Simulation summary

hexagonal Zr5Si3B [P63/mcm]; r²SCAN; minimum Zr–B interatomic distance 2.42 Å; minimum Zr–Si interatomic distance 2.79 Å; minimum Zr–Zr interatomic distance 2.81 Å
orthorhombic La2Pd3Sn5 [Ibam]; r²SCAN; average net Bader charge per La atom 1.50 e; average net Bader charge per Pd atom -0.90 e; average net Bader charge per Sn atom -0.06 e
monoclinic Ca2Pd3Si2 [C2/m]; r²SCAN; abs. cross section per particle volume (small sphere in water, 400–700 nm) 23 μm²/μm³; abs. cross section per particle volume (small sphere in water, 700–1350 nm) 5.4 μm²/μm³
monoclinic MnV3(PO4)4 [Pm]; HSE; calculated E_g^dir 1.08 eV
cubic Co4SnSb12 [Im-3]; r²SCAN; heat of formation -0.05 eV atom⁻¹
orthorhombic CsMgNpTe3 [Cmcm]; r2SCAN+rVV10; electron DOS effective mass 4.1 m0; conduction band effective density of states N_c at room temperature 2.1e+20 cm^-3; splitting between the lowest CB and the next like-spin CB 0.00 eV; ΔE from CBM to opposite-spin CBM 0.42 eV; effective hole mass 0.71 m0; effective hole mass for density of states calculations 1.5 m0
K3Pm2TbS6 [C2/m]; r2SCAN+rVV10 (remark: 4f levels left out); calculated energy band gap 2.55 eV
TbZn12 [I4/mmm]; r²SCAN; average net Bader charge per Tb atom 1.48 e; average net Bader charge per Zn atom -0.12 e
monoclinic TlTiSnCl6 [C2/c]; HSE; calculated energy band gap 2.52 eV
CaNiP2 [I-4m2]; r²SCAN; heat of formation -0.85 eV atom⁻¹
monoclinic Ca4SnBi2 [C2/m]; r2SCAN+rVV10; Sn-site V_zz 40.8 ×10²¹ V/m²; EFG asymmetry (Sn) 0.25; Bi-site V_zz 44.3 ×10²¹ V/m²; EFG asymmetry (Bi) 0.03; absolute value of the nuclear quadrupole coupling constant of bismuth 452 MHz; highest Bi NQR frequency 75.4 MHz
orthorhombic HfFe2Al10 [Cmcm]; r²SCAN; Hf-site V_zz 9.75 ×10²¹ V/m²; EFG asymmetry (Hf) 0.10; absolute value of the nuclear quadrupole coupling constant of hafnium 795 MHz; highest Hf NQR frequency 170 MHz; Fe-site V_zz 2.00 ×10²¹ V/m²; EFG asymmetry (Fe) 0.25
double perovskite LiLa2SbO6; r²SCAN; Li-site V_zz -0.028 ×10²¹ V/m²; EFG asymmetry (Li) 0.90; absolute value of the nuclear quadrupole coupling constant of lithium 0.027 MHz; highest Li NQR frequency 0.015 MHz; La-site V_zz -12.0 ×10²¹ V/m²; EFG asymmetry (La) 0.30
tetragonal La2Ir3PtSn4 [P-4m2], Mössbauer hyperfine parameters of 193Ir; r²SCAN; site-averaged isomer shift δ_IS (rel. to Ir metal) -0.07 mm/s
monoclinic Ba2Ca3Ga2 [C2/m]; r²SCAN; volume 37.3 Å³ per atom
YMnGe [P4/nmm]; r²SCAN; N(E_F) 0.25 per eV per atom
monoclinic Sr2NpMoO6 [P21/c]; r2SCAN+U; heat of formation -3.08 eV atom⁻¹
rhombohedral calcium metagermanate [R-3]; r²SCAN; band gap pressure coefficient 56.8 meV/GPa; calculated volume deformation potential of the band gap a_V -8.85 eV; calculated hydrostatic deformation potential of the lowest direct gap (dE/d ln V) -9.70 eV; bulk modulus of elasticity 156 GPa [lab value: CaGeO3 (orthorhombic perovskite, Pnma): bulk modulus = 194 GPa (single crystal, high-pressure single-crystal X-ray diffraction)]
cubic YAgPd6O8 [Pm-3]; HSE; calculated energy band gap 0.51 eV
monoclinic C3H4N2O2 [C2/c]; r2SCAN+rVV10; calculated E_g^dir 4.44 eV
tetragonal In2BiSe [I41/amd]; HSE; calculated E_g^SOC 0.00 eV
tetragonal YHfNi [P4/nmm]; r²SCAN; Re(ε) at 633 nm 3.4; absorptive part ε_2 of the complex permittivity for 633 nm light 18
triclinic C32H26O6 [P-1]; r2SCAN+rVV10; volume 8.9 Å³ per atom
cubic HfCoNiGa [F-43m]; r²SCAN; average net Bader charge per Hf atom 1.50 e; average net Bader charge per Co atom -0.59 e; average net Bader charge per Ni atom -0.79 e; average net Bader charge per Ga atom -0.11 e